{"compound": "Ga2Al3", "space_group": "No. 164", "method": "r²SCAN", "magnetic moment [Bohr magnetons per atom]": 0.00}
{"compound": "crystalline YZn (B2) at Zn-richness level 0.8", "method": "PBE", "average work function Φ_avg [eV]": 3.38, "mean value of the surface stress [N/m]": 0.732}
{"compound": "BaSrScAlPo5", "space_group": "No. 62", "method": "HSE06", "theoretical direct gap Eg^dir [eV]": 1.17}
{"compound": "TiB", "space_group": "No. 62", "method": "r²SCAN", "cell volume per atom [Å³ per atom]": 10.6, "experiment": "volume 10.67 Å³/atom (diffraction)"}
{"compound": "tetragonal Ruddlesden-Popper Sr3Hf2O7", "space_group": "No. 139", "system": "(001) surface plane", "method": "r²SCAN", "ionization potential (IP) [eV]": 4.60}
{"compound": "cubic GaN crystal with 10^15.7 magnesium atoms per cubic centimeter, grown at 800 °C and anion share 1 in a hydrogen ambient of 10^−1 bar and subsequently heat-treated at 800 °C", "method": "r2SCAN", "remark": "hydrogen from H2 or its compound with the anion, whichever gives it the lower chemical potential", "Fermi level at 300 K [eV]": 0.256, "acceptor transition level relative to the VBM [eV]": 0.127}
{"compound": "HgZnO2", "space_group": "No. 166", "method": "r2SCAN+rVV10", "ρ [g cm⁻³]": 9.34, "decomposition energy ΔEd (compound minus competing phases) [meV per atom]": 49, "cohesive energy per atom [eV/atom]": 3.04}
{"compound": "Na3LaH2O2", "space_group": "R-3m", "method": "r²SCAN", "E_form [eV/atom]": -1.55}
{"compound": "PbCuI3", "space_group": "No. 160", "method": "HSE06", "theoretical energy gap [eV]": 2.10}
{"compound": "Rb3IrF6", "space_group": "No. 14", "method": "HSE06", "theoretical direct gap Eg^dir [eV]": 4.70}
{"compound": "Zr3Ni2", "space_group": "Cmmm", "system": "(010) surface, no spin", "method": "r²SCAN", "E_surf [J/m^2]": 1.66}
{"compound": "LaNi2AsN", "space_group": "No. 63", "system": "(112) surface plane", "method": "r²SCAN", "remark": "on (112), nearest to Ni", "H2 dissociated-state energy with the fragments next to each other (r2SCAN meta-GGA) [eV]": -0.38}
{"compound": "LiScTe2", "space_group": "No. 164", "method": "r2SCAN+rVV10", "cell volume per atom [Å³ per atom]": 25.5}
{"compound": "GaAs (0.95 µm, 1e15 cm⁻³ doping)", "method": "PBE phonon scattering with HSE06-matched bands in an energy-diffusion equation", "electron drift velocity vd at breakdown [10⁷ cm/s]": 0.512}
{"compound": "CaAs2O6", "space_group": "No. 162", "method": "r2SCAN+rVV10", "magnetic moment [Bohr magnetons per atom]": 0.00}
{"compound": "NaSr6N3I4", "space_group": "No. 166", "method": "r2SCAN+rVV10", "cell volume per atom [Å³ per atom]": 27.2}
{"compound": "Ac3Mg3Ni2Zn", "space_group": "No. 189", "system": "(10-10) surface plane, without spin polarization", "method": "r²SCAN", "E_surf [J/m^2]": 0.86}
{"compound": "Mg2Ni5CuB", "space_group": "P4/mmm", "method": "r²SCAN", "E_form [eV/atom]": -0.21}
{"compound": "BaScGe", "space_group": "No. 129", "method": "PBE", "E_form [eV/atom]": -0.60}
{"compound": "beta-Pb3(PO4)2", "space_group": "R-3m", "method": "r²SCAN", "cell volume per atom [Å³ per atom]": 13.6, "experiment": "Pb3(PO4)2 (C2/c): volume 13.93 Å³/atom (diffraction)"}
{"compound": "PbHfO4", "space_group": "No. 65", "system": "(100) surface plane", "method": "HSE06, with the vacuum from r2SCAN+rVV10", "ionization energy I from DFT-HSE06 [eV]": 8.57, "EA (HSE06) [eV]": 6.00}
{"compound": "ecandrewsite (ZnTiO3)", "method": "r²SCAN", "magnetic moment [Bohr magnetons per atom]": 0.00}
{"compound": "NaBaSb", "space_group": "P-62m", "method": "r²SCAN", "cell volume per atom [Å³ per atom]": 35.5}
{"compound": "Sn2TeO7", "space_group": "No. 20", "method": "r2SCAN+rVV10", "ρ [g cm⁻³]": 6.84, "decomposition energy ΔEd (compound minus competing phases) [meV per atom]": 41, "cohesive energy per atom [eV/atom]": 4.47}